Calculations on Ba3Cu2Zn2As4 (space group P-3m1) with GW (G0W0@HSE06) yield a calculated band gap of 0.7 eV. With GW (G0W0@r2SCAN), we obtain for monoclinic SrCuSbOSe<sub>2</sub> (space group P2<sub>1</sub>/m) a calculated band gap of 1.9 eV. With GW (G0W0@r2SCAN), we obtain for LiMgPdSn-type TiFeCoAl a calculated band gap of 0.4 eV. Calculations on cobaltite (CoAsS) with GW (G0W0@r2SCAN) yield a calculated band gap of 1.4 eV. Experimentally, it has a band gap of 0.75 eV (cobaltite, 298 K). Calculations on sulvanite Cu<sub>3</sub>NbSe<sub>4</sub> (space group P-43m) (r2SCAN-optimized structure) with G0W0@PBE yield a calculated band gap of 2.4 eV. Measurements on it find a band gap of 2.14 eV (powder, optical absorption). With GW (G0W0@r2SCAN), we obtain for PtAs2 (space group Pa-3) a calculated band gap of 0.5 eV. Experimentally, PtAs2 (Pa-3) has a band gap of 0.5 eV (polycrystal, thermal gap, approximate, sintered sample, resistivity vs temperature). Calculations on rhombohedral Na<sub>4</sub>Np<sub>3</sub>VS<sub>8</sub> (space group R-3m) with hybrid DFT (HSE06) yield a calculated band gap of 0.4 eV. With hybrid DFT (HSE06), we obtain for monoclinic K<sub>2</sub>AmO<sub>3</sub> (space group C2/m) a calculated band gap of 2.2 eV. Calculations on cubic LiCu<sub>3</sub>TiS<sub>4</sub> (space group P-43m) (r2SCAN-optimized structure) with G0W0@PBE yield a calculated band gap of 2.8 eV. Experiment gives it a band gap of 2.23 eV (powder, diffuse reflectance). With G0W0@r2SCAN, plus r2SCAN's shift by spin-orbit coupling, we obtain for tetragonal scheelite BiVO4 (space group I41/a) (on the r2SCAN structure) a calculated band gap of 3.2 eV. With G0W0@r2SCAN, we obtain for Ruddlesden-Popper Sr<sub>2</sub>TiO<sub>4</sub> (space group I4/mmm) (r2SCAN-optimized structure) a calculated band gap of 3.8 eV. As measured, it has a band gap of 3.52 eV (powder, 295 K, diffuse reflectance). With hybrid DFT (HSE06), we obtain for Cs2LiNpCl6 (space group Fm-3m) a calculated band gap of 3.7 eV. With hybrid DFT (HSE06), we obtain for rhombohedral Mg<sub>3</sub>Fe<sub>3</sub>O<sub>8</sub> (space group R-3m) a calculated band gap of 0.3 eV. With DFT (LDA), we obtain for orthorhombic CoNb<sub>2</sub>O<sub>6</sub> (space group Pbcn) a calculated band gap of 0.0 eV. With GW (G0W0@r2SCAN), we obtain for monoclinic K<sub>2</sub>Cd<sub>2</sub>O<sub>3</sub> (space group P2<sub>1</sub>/c) a calculated band gap of 2.3 eV. Calculations on triclinic KV<sub>2</sub>(P<sub>2</sub>O<sub>7</sub>)<sub>2</sub> (space group P-1) with hybrid DFT (HSE06) yield a calculated band gap of 0.4 eV. Calculations on monoclinic Cu<sub>2</sub>CdSnTe<sub>3</sub>Se (space group Cm) with GW (G0W0@HSE06) yield a calculated band gap of 0.8 eV. Calculations on a random alloy of Zn0.933Pb0.067S (space group F-43m) with hybrid DFT (HSE06) (remark: The cell didn't keep the structure that is given, since its atoms moved up to 1.1 Å from their sites, so its values are those of a distorted form) yield a calculated band gap of 2.1 eV. Calculations on Cu2HgSnTe2S2 (space group C2) with GW (G0W0@HSE06) yield a calculated band gap of 0.7 eV. With hybrid DFT (HSE06), we obtain for NaSrCdF6 (space group P312) a calculated band gap of 0.4 eV. With hybrid DFT (HSE06), we obtain for cubic Ra<sub>2</sub>LaPtO<sub>6</sub> (space group Fm-3m) a calculated band gap of 0.7 eV. With DFT (r2SCAN), we obtain for triclinic Ag<sub>2</sub>CdF<sub>6</sub> (space group P-1) a calculated band gap of 1.1 eV. Calculations on CuGePS (space group R3m) with GW (G0W0@HSE06) yield a calculated band gap of 0.9 eV. Calculations on Tl2Hg2NiCl8 (space group C2/m) with hybrid DFT (HSE06) yield a calculated band gap of 3.4 eV. With GW (G0W0@r2SCAN), we obtain for InRhO3 (space group Pnma) a calculated band gap of 1.7 eV. With GW (G0W0@r2SCAN), we obtain for trigonal LaGeBO<sub>5</sub> (space group P3<sub>1</sub>) a calculated band gap of 7.1 eV. With hybrid DFT (HSE06), we obtain for tetragonal NaFeAs (space group P4/nmm) a calculated band gap of 1.4 eV. With hybrid DFT (HSE06), we obtain for a random alloy of As1.267Sb0.733Te3 (space group R-3m) a calculated band gap of 0.6 eV. With hybrid DFT (HSE06), we obtain for monoclinic Ba<sub>2</sub>NbO<sub>4</sub> (space group P2<sub>1</sub>/c) a calculated band gap of 1.4 eV. Calculations on orthorhombic LaBO<sub>3</sub> (space group Pnma) with GW (G0W0@r2SCAN) yield a calculated band gap of 7.5 eV. Calculations on monoclinic KAg<sub>3</sub>Se<sub>2</sub> (space group C2/m) with GW (G0W0@r2SCAN) yield a calculated band gap of 0.9 eV. Experiment gives it an optical gap of 1.0 eV (roughly, an indirect gap, at an unstated temperature, by UV–vis spectroscopy). With hybrid DFT (HSE06), we obtain for Ba5Ge2Sb (space group I4/mcm) a calculated band gap of 0.2 eV.